formula; space group; method; remark; result; experiment
Y15WAu16; Fm-3m; r2SCAN; -; "max. atomic moment 2.14 μB; saturation magnetisation μ_0M_s 0.04 T; absolute spin polarisation at the Fermi level 15 %; energy by which FM order is favored over the best competing order 17 meV per magnetic atom"; -
Ca16N8SeF7; P-1; HSE06; the magnetic order is undecided; "max. atomic moment 0.40 μB; saturation magnetisation μ_0M_s 0.02 T; energy by which FM order is favored over the best competing order 0.0 meV per magnetic atom"; -
Fe₃Pd₄Cu; P4/mmm, No. 123; r2SCAN; -; "max. atomic moment 3.31 μB; saturation magnetisation μ_0M_s 1.15 T; absolute spin polarisation at the Fermi level 58 %; energy by which FM order is favored over the best competing order 5 meV per magnetic atom"; -
U₃Pt₅Si; Ima2, No. 46; r2SCAN; the magnetic order is undecided; "max. atomic moment 2.15 μB; saturation magnetisation μ_0M_s 0.48 T; absolute spin polarisation at the Fermi level 34 %; energy by which FM order is favored over the best competing order 0.0 meV per magnetic atom"; -
FeB₃₁N₃₂; C2, No. 5; r2SCAN+rVV10; -; max. atomic moment 3.27 μB; -
Y₆IrO₁₂; R-3, No. 148; r2SCAN; -; "max. atomic moment 1.22 μB; saturation magnetisation μ_0M_s 0.00 T; energy by which FM order is favored over the best competing order -2 meV per magnetic atom"; -
Mn₂Fe; I4/mmm, No. 139; r2SCAN; -; "max. atomic moment 3.31 μB; saturation magnetisation μ_0M_s 0.00 T; absolute spin polarisation at the Fermi level 0.00 %"; -
LiGdCu₂Sb₂; P-3m1, No. 164; r2SCAN; the magnetic order is undecided; "max. atomic moment 7.05 μB; saturation magnetisation μ_0M_s 0.69 T; absolute spin polarisation at the Fermi level 66 %; energy by which FM order is favored over the best competing order 3 meV per magnetic atom"; -
Mg16Cr7N24S; Pm; r2SCAN; the magnetic order is undecided; "max. atomic moment 1.10 μB; saturation magnetisation μ_0M_s 0.17 T"; -
AgGe2Si21O48; P1; r2SCAN; the magnetic order is undecided; "max. atomic moment 0.80 μB; saturation magnetisation μ_0M_s 0.04 T; energy by which FM order is favored over the best competing order 0.0 meV per magnetic atom"; -
TiFeSb; F-43m, No. 216; r2SCAN; -; "max. atomic moment 2.04 μB; saturation magnetisation μ_0M_s 0.21 T; absolute spin polarisation at the Fermi level 84 %"; -
HoTiGe; P4/nmm; r2SCAN; 4f moments left out; "max. atomic moment 0.73 μB; saturation magnetisation μ_0M_s 0.09 T; absolute spin polarisation at the Fermi level 32 %; energy by which FM order is favored over the best competing order 5 meV per magnetic atom"; ordered moment = 10 μB (for Ho, 2 K, neutron powder diffraction)
USbSe₄; C2/m, No. 12; r2SCAN; -; "max. atomic moment 1.39 μB; saturation magnetisation μ_0M_s 0.00 T; energy by which FM order is favored over the best competing order -11 meV per magnetic atom"; -
Ca₂GdRuO₆; C2/m, No. 12; r2SCAN+rVV10; -; "max. atomic moment 6.81 μB; saturation magnetisation μ_0M_s 0.00 T; energy by which FM order is favored over the best competing order -33 meV per magnetic atom"; -
Mg₁₆Co₁₅PbGe₁₆; I-42m, No. 121; r2SCAN; the magnetic order is undecided; "max. atomic moment 1.15 μB; saturation magnetisation μ_0M_s 0.00 T; absolute spin polarisation at the Fermi level 0.00 %"; -
Fe5Ga; Cmmm; r2SCAN; -; "max. atomic moment 2.82 μB; saturation magnetisation μ_0M_s 2.11 T; absolute spin polarisation at the Fermi level 34 %; energy by which FM order is favored over the best competing order 82 meV per magnetic atom"; -